DFT results

antifluorite magnesium plumbide by PET-MAD-S 1.6 (machine-learned potential) → volume 26.7 Å³ per atom; vs measured: volume 26.38 Å³/atom (293 K, diffraction)
Mg10GeBi in C2, +1.6% biaxial strain in the (001) plane by PBE → volume 23.2 Å³ per atom
CrB-type ZrNi by PET-OMat-S (machine-learned potential) → volume 16.7 Å³ per atom; vs measured: volume 16.65 Å³/atom (diffraction)
GeSi3C4 in P3m1, No. 156, +1.5% biaxial strain in the (0001) plane by PET-MAD-S 1.6 (machine-learned potential) → volume 11.0 Å³ per atom
cubic indium germanate, +2% biaxial strain in the (001) plane by r2SCAN → volume 10.8 Å³ per atom; vs measured: unstrained In2Ge2O7 (C2/m): volume 12.73 Å³/atom (300 K, diffraction)
ScIn3N4 in Pm-3m, No. 221, -4.5% biaxial strain in the (001) plane by MACE-MPA-0+D3(BJ) (machine-learned potential) → volume 11.8 Å³ per atom
NiAgCu4Al2 in R3m, +1.6% uniaxial strain along [11-20] by r2SCAN → volume 12.7 Å³ per atom
TaMo5N6 in C2/m, No. 12 by PBE → volume 10.3 Å³ per atom
La2YLuO6 in P3m1, No. 156, at 6 GPa by MACE-MPA-0 (machine-learned potential) → volume 14.2 Å³ per atom
Cd4Si3GeN8 in P1, No. 1 by PBEsol → volume 12.1 Å³ per atom
InGa2AlO6 in R3, +0.5% uniaxial strain along [1-100] by PBEsol → volume 10.2 Å³ per atom
SnSiO4 in C222_1, No. 20 by PBE → volume 17.5 Å³ per atom